Simulation summary

Rh6Sn5Bi (P31m) by r2SCAN → cell volume per atom 20 Å^3/atom
ScHf₃S₆ (C2/m) by r²SCAN+rVV10 → cell volume per atom 20 Å^3/atom
HgBe₃F₆ (Cm), no spin by r²SCAN+rVV10 → cell volume per atom 17 Å^3/atom
La3Ti2Ge4N11 (P4bm) by HSE06 → cell volume per atom 15 Å^3/atom
BaTi₂Ge₂Te₃ (Cmcm) by r2SCAN → cell volume per atom 27 Å^3/atom
hP12-WB₂ by r2SCAN → cell volume per atom 9 Å^3/atom; vs measured: volume 8.91 Å³/atom (diffraction)
Pt₂Ag₅H₄ (P4/mmm) by r²SCAN+D4 → cell volume per atom 13 Å^3/atom
Al₄GeP₄S (P3m1) by HSE06+D3 → cell volume per atom 20 Å^3/atom
Ti₄NbN₅ (R-3m) by r2SCAN → cell volume per atom 10 Å^3/atom
CdZnSn2As4 (I-4) by rev-vdW-DF2 → cell volume per atom 27 Å^3/atom
ThBiSb (Pnma) by r²SCAN+rVV10 → cell volume per atom 31 Å^3/atom
4H-ZnS (P6₃mc) by r2SCAN → cell volume per atom 20 Å^3/atom; vs measured: volume 19.81 Å³/atom (4-layer polytype, diffraction)
Cr₂Rh₄Ga₂Al₅ (R-3m) by r2SCAN → cell volume per atom 14 Å^3/atom
Be₂SiS₄ (P-42m) by r²SCAN+rVV10 → cell volume per atom 17 Å^3/atom
Sc₃N₂ (P-3m1) by r²SCAN+D4 → cell volume per atom 14 Å^3/atom
C15 LaOs₂ by r2SCAN → cell volume per atom 19 Å^3/atom; vs measured: volume 19.29 Å³/atom (diffraction)
BaSr₄MoN₄ (P4/nbm) by r2SCAN → cell volume per atom 26 Å^3/atom
RuZn₅ (Immm) by r2SCAN → cell volume per atom 14 Å^3/atom
PaCoGe (P6₃mc) by r2SCAN → cell volume per atom 18 Å^3/atom
Ag2ZnGeS4 (I-42m) by r2SCAN → cell volume per atom 21 Å^3/atom
Rb₁₁Ag₃O₅ (R3m) by rev-vdW-DF2 → cell volume per atom 27 Å^3/atom
Cs₂WO₃(TeO₃) (P2₁3) by HSE06 → cell volume per atom 19 Å^3/atom
Te₈S (C2) by r2SCAN → cell volume per atom 35 Å^3/atom
RuTa₄Te₄ (Ibam) by vdW-DF3-opt2 → cell volume per atom 26 Å^3/atom